DFT results

YSc₅N₆ [P-3m1, No. 164] by r2SCAN+SOC => V/N 11.9 Å³/atom
Ta₂V₄C₃N₃ [P3m1, No. 156] by hybrid DFT (HSE06) => V/N 9.3 Å³/atom
KAgHfF₆ [P312, No. 149] by hybrid DFT (HSE06) => V/N 19.2 Å³/atom
CsNbO₃ [R3m, No. 160] by DFT (PBEsol) => V/N 14.8 Å³/atom [lab value: CsNbO3 (P21/c): volume 18.67 Å³/atom (diffraction)]
Fe2Al3Ga [C2], +0.5% biaxial strain in the (001) plane by hybrid DFT (HSE06) => V/N 12.5 Å³/atom
CsAuC2 [P4/mmm] by TM => V/N 28.7 Å³/atom
In₄GaAsSb₄ [R3m, No. 160], at 1.5 GPa by hybrid DFT (HSE06) => V/N 31.6 Å³/atom
Hg3STe2 [C2] by DFT (r2SCAN) => V/N 30.8 Å³/atom
NbPdSi [P-62m, No. 189] by MACE-MPA-0 (machine-learned potential) => V/N 15.0 Å³/atom
Au₂P₂SeS₃ [P1, No. 1] by r2SCAN+D3(BJ) => V/N 22.1 Å³/atom
Ca₂La₄CoNi₃ [Cm, No. 8], -1% biaxial strain in the (001) plane by r2SCAN+SOC => V/N 26.3 Å³/atom
RbCO₃ [R-3c, No. 167], -1.2% biaxial strain in the (11-20) plane by r2SCAN+SOC => V/N 19.9 Å³/atom [lab value: unstrained RbCO3 (P21/c): volume 15.37 Å³/atom (diffraction)]
CsHS [R3m] by DFT (PBEsol) => V/N 29.6 Å³/atom
CrVO4-type GaPO₄ [Cmcm, No. 63] by vdW-DF-C09 => V/N 10.3 Å³/atom [lab value: GaPO4 (P3121): volume 12.60 Å³/atom (173 K, diffraction)]
MgCuGa [I4mm, No. 107] by MACE-MPA-0 (machine-learned potential) (remark: doubtful: it relaxed to a cell whose proportions differ from the given one's by over 8%) => V/N 16.1 Å³/atom
LiNbO3-type ZnSnO₃, +1.5% uniaxial strain along [0001] by PBEsol+D3(BJ) => V/N 11.2 Å³/atom
RbNbS₃ [Amm2, No. 38] by TM => V/N 24.2 Å³/atom
BaAuIn₅ [P4/mmm, No. 123] by hybrid DFT (HSE06) => V/N 27.6 Å³/atom
SnPtS2Te2 [P3m1], +2% biaxial strain in the (0001) plane by r2SCAN+D3(BJ) => V/N 25.2 Å³/atom
Rh₃Cu₆InSn₂ [C2/m, No. 12] by PET-OMat-S (machine-learned potential) => V/N 14.6 Å³/atom
RbSrAs [P4/nmm, No. 129] by rSCAN => V/N 39.8 Å³/atom
MgHg3SeTe3 [R3m], +1.6% biaxial strain in the (0001) plane by PET-OMat-S (machine-learned potential) => V/N 35.5 Å³/atom
BaSr₂CaSe₂S₂ [P2/m, No. 10] by AM05 => V/N 29.1 Å³/atom
SnPb₃F₄Br₄ [Cm, No. 8], -1.6% uniaxial strain along [010] by optB88-vdW (remark: doubtful: the cells may differ in a second way, such as a distortion that only some of them made, so their differences needn't come from the stated change) => V/N 27.8 Å³/atom